{"compound": "GeGa2O4", "space_group": "Ama2", "method": "HSE06+BSE", "ground-state direct-exciton binding energy [eV]": 0.692, "optical gap (lowest bright exciton) [eV]": 4.063, "real part of the complex refractive index at 589 nm with excitonic effects": 2.091}
{"compound": "YAgS2", "space_group": "C2", "method": "HSE06+BSE", "ground-state direct-exciton binding energy [eV]": 0.280, "real part of the complex refractive index at 589 nm with excitonic effects": 2.929}
{"compound": "ordered LiTa₀.₅Nb₂.₅O₈", "space_group": "P1, No. 1", "method": "HSE06+BSE", "ground-state direct-exciton binding energy [eV]": 0.637, "optical gap (lowest bright exciton) [eV]": 3.991, "real part of the complex refractive index at 589 nm with excitonic effects": 2.376}
{"compound": "monoclinic strontium dicarbide", "method": "HSE06+BSE", "ground-state direct-exciton binding energy [eV]": 0.714, "real part of the complex refractive index at 589 nm with excitonic effects": 2.010}
{"compound": "lithium hexafluorotantalate", "space_group": "Fm3̄m, No. 225", "method": "HSE06+BSE", "ground-state direct-exciton binding energy [eV]": 4.090, "optical gap (lowest bright exciton) [eV]": 5.313, "real part of the complex refractive index at 589 nm with excitonic effects": 1.505}
{"compound": "tantala", "space_group": "C2/m, No. 12", "system": "under biaxial strain of +1% in the (100) plane", "method": "HSE06+BSE", "ground-state direct-exciton binding energy [eV]": 0.725, "optical gap (lowest bright exciton) [eV]": 3.596, "real part of the complex refractive index at 589 nm with excitonic effects": 2.164, "experimental value": "unstrained Ta2O5 (phase not stated): refractive index 2.28 (at 400 nm)"}
{"compound": "magnesite (magnesium carbonate)", "system": "under 15 GPa", "method": "HSE06+BSE", "ground-state direct-exciton binding energy [eV]": 3.159, "optical gap (lowest bright exciton) [eV]": 5.872, "real part of the complex refractive index at 589 nm with excitonic effects": 1.725, "experimental value": "MgCO3 (calcite type, R-3c) at ambient pressure: refractive index 1.634 (geometric mean of ordinary (twice) and extraordinary indices)"}
{"compound": "wolframite-type MgWO4", "space_group": "P2/c", "method": "HSE06+BSE", "ground-state direct-exciton binding energy [eV]": 1.078, "optical gap (lowest bright exciton) [eV]": 4.113, "real part of the complex refractive index at 589 nm with excitonic effects": 2.191, "experimental value": "refractive index 2.2027 (at 633 nm, greatest principal value, prism coupler)"}